First-principles data

## palmierite-type Ba3Nb2O8, -2.4% biaxial strain in the (0001) plane
DFT (PBEsol) results
V/N: 16 A^3/atom
expt.: unstrained Ba3Nb2O8 (R-3m): volume 17.29 Å³/atom (diffraction)

## Li2CaTiO4 (space group I-42m)
LDA+U results
Debye temperature (elastic): 504.3 K

## ZrNb2Te6 (space group P-31m)
r2SCAN+rVV10 results
V/N: 28 A^3/atom

## Zr2NbC2N (space group I4/mmm)
BEEF-vdW results
ΔHf: -1.0 eV atom⁻¹